1. palladium monogermanide (PdGe) in P2_13, No. 198, at 5 GPa: HSE06 volume 15.1 Å³ per atom [experiment: PdGe (Pnma) at ambient pressure: volume = 15.75 Å³/atom (diffraction)]
2. TlVBr6 in C2/m, No. 12: GGA-PBEsol volume 31.7 Å³ per atom
3. LaBiAl2O6 in Imm2: SevenNet-0 (machine-learned potential) volume 11.3 Å³ per atom
4. rhombohedral Sb in R-3m, -1.5% biaxial strain in the (10-10) plane: PET-OMAD-S (machine-learned potential) volume 29.2 Å³ per atom [experiment: unstrained Sb (R-3m): volume = 29.99 Å³/atom (78 K, diffraction)]
5. Mg2C in Fm-3m: HSE06 volume 13.2 Å³ per atom
6. Y2Cu3Ga in Cm, No. 8: MACE-MPA-0 (machine-learned potential) volume 18.7 Å³ per atom
7. tetragonal WO3 in P4/ncc, -1.5% uniaxial strain along [110]: GGA-PBEsol volume 13.3 Å³ per atom [experiment: unstrained WO3 (P4/ncc): volume = 13.74 Å³/atom (diffraction)]
8. Mg4IrPtSi2 in P-6m2, No. 187: PET-OMat-S (machine-learned potential) volume 17.1 Å³ per atom
9. PdSn2 in Fm-3m, No. 225, +3% uniaxial deformation along [001]: PET-OMAD-S (machine-learned potential) volume 22.5 Å³ per atom [experiment: unstrained PdSn2 (I41/acd): volume = 21.37 Å³/atom (diffraction)]
10. Ti2Nb2N3 in C2/m: GGA-PBEsol volume 11.1 Å³ per atom
11. ilmenite-type MgGeO3 in R-3, +1% uniaxial strain along [0001]: GGA-PBEsol volume 9.8 Å³ per atom [experiment: unstrained MgGeO3 (R-3): volume = 9.67 Å³/atom (diffraction)]
12. La2AsTe in R-3m, No. 166, -1% equibiaxial strain in (11-20): PET-OMat-S (machine-learned potential) volume 31.4 Å³ per atom
13. CaNiCuSi2 in I-4m2: LDA volume 14.9 Å³ per atom
14. half-Heusler TaIrGe, +2% equibiaxial strain in (110): r²SCAN volume 18.2 Å³ per atom
15. In4AsSb3 in I-42m, No. 121: LDA volume 32.1 Å³ per atom
16. CsRb2Au3As2 in R-3m, No. 166: SCAN volume 30.9 Å³ per atom
17. Ba2CuNiO4 in C2/m, No. 12, -1% equibiaxial strain in (001): GGA-PBEsol volume 15.3 Å³ per atom
18. In4AlAs4Sb in R3m, No. 160: r²SCAN+D4 volume 28.4 Å³ per atom
19. MoAs2 in P63/mmc: AM05 volume 18.5 Å³ per atom [experiment: MoAs2 (C2): volume = 16.77 Å³/atom (diffraction)]
20. LiZr3 in P6_3/mmc, No. 194: HSE06 volume 21.3 Å³ per atom
21. NbNi2Si3 in P-4m2, No. 115: SevenNet-l3i5 (machine-learned potential) volume 14.2 Å³ per atom
22. AlB2-type scandium diboride: HISS volume 9.9 Å³ per atom [experiment: volume = 10.08 Å³/atom (diffraction)]
23. Zr6WPt in I4/mmm, No. 139, -1.6% uniaxial deformation along [110]: HSE06 volume 20.5 Å³ per atom
24. CdHg2Zn2Te5 in I-4m2, No. 119: r²SCAN volume 32.5 Å³ per atom